Formula; Space group; Case; Functional; Remark; E_form [eV per atom]; measured
hexagonal GaInMn2O5; #194; -; PBE+U; -; -2.05; -
Co3Ir; Pmm2; -; LAK; doubtful: it includes the strain energy of another functional's geometry; -0.04; -
SnGe3S2Se2; Imm2; -; PW91; doubtful: it includes the strain energy of another functional's geometry; -0.26; -
monoclinic AlSc2LaN4; #10; -; PET-OMAD-S (machine-learned potential); -; -1.35; -
TiNi2Al; Fm-3m; -; RPBE; -; -0.61; -
CsMgBi; P4/nmm; -; DFT (r2SCAN); -; -0.63; -
In4Ga3As7; R3m; R3m order with 43% unlike pairs; WC; doubtful: it includes the strain energy of another functional's geometry; -0.24; -
orthorhombic GaIn7; #65; -; DFT-PBEsol; doubtful: it includes the strain energy of another functional's geometry; 0.03; -
Si2SeCTe5; P3m1; -; rev-vdW-DF2; -; 0.51; -
tetragonal TiZrPb2O6; #123; -; DFT-PBE; -; -2.35; -
BaSrHf2O6; Amm2; -; DFT (LDA); -; -3.70; -
tetragonal GeBiGaTe4; #119; -; PET-MAD-S 1.6 (machine-learned potential); -; -0.04; -
zincblende MoN; -; -; optB88-vdW; doubtful: it includes the strain energy of another functional's geometry; -0.43; MoN (phase not stated): formation enthalpy = -70 kJ/mol, or -0.363 eV/atom
orthorhombic Mo2TaZrSi4; #25; -; PET-OMat-S (machine-learned potential); -; -0.23; -
monoclinic SnSi3CGe3; #8; -; DFT-PBEsol; -; 0.17; -
cubic V3HfN4; #221; -; DFT-PBE; doubtful: it includes the strain energy of another functional's geometry; -1.03; -
hexagonal HfSiO4; #186; -; DFT-PBE; -; -3.09; HfSiO4 (hafnon (zircon structure), I41/amd): formation enthalpy = -2050.6 kJ/mol (298 K, drop solution calorimetry)
orthorhombic Pt2LaKSb2; #25; -; PET-OMat-S (machine-learned potential); -; -0.74; -
hexagonal Mn2Nb; #194; -; PET-OMat-S (machine-learned potential); -; -0.19; formation enthalpy = -45.2 kJ/mol (at 298 K, by drop calorimetry)
monoclinic ReMo3S4Te4; #6; -; r2SCAN+D3(BJ); -; -0.49; -
rhombohedral NbTaNa2O6; #148; -; DFT (r2SCAN); -; -2.81; -
orthorhombic NbPb2ScO6; #25; -; DFT (r2SCAN); -; -2.55; -
In5GaAl2P6Sb2; Pm; -; PET-MAD-S 1.6 (machine-learned potential); -; -0.35; -
monoclinic Sc2AlN3; #12; C2/m order with 44% unlike pairs; DFT-PBE; -; -1.60; -
trigonal SnSi2CGe2; #156; -; rev-vdW-DF2; -; 0.29; -
Hf3SnSSe7; -; sheet; MS2; doubtful: it includes the strain energy of another functional's geometry; -1.14; -
orthorhombic Nb3Ta2CN4; #38; -; DFT-PBEsol; -; -1.13; -
hexagonal WHfN2; #187; -; PW91; doubtful: it includes the strain energy of another functional's geometry; -0.79; -
monoclinic PtHfS2Se2; #6; -; PET-OMat-S+D3(BJ) (machine-learned potential); -; -0.90; -
Cs2LiLaF6; Fm-3m; -; BLYP; -; -3.56; -
hexagonal AlGaIn2S6; #187; -; DFT-PBE; doubtful: it includes the strain energy of another functional's geometry; -0.70; -
GeSiC2; R3m; -; DFT-PBE; -; 0.07; -